DFT results

* Ir-Ni compound Ir8Ni (space group I4/mmm, No. 139), uniaxially strained by -0.75% along [100]: PBEsol volume 13.7 Å³/atom
* HfTa2Si2C5 (space group R3m): optPBE-vdW volume 13.3 Å³/atom
* AlB2ErO6 (space group R-3, No. 148): PBEsol volume 9.7 Å³/atom
* silver vanadium trioxide (space group R-3, No. 148): PBEsol volume 11.6 Å³/atom [lab value: AgVO3 (C2/c): volume 14.08 Å³/atom (diffraction)]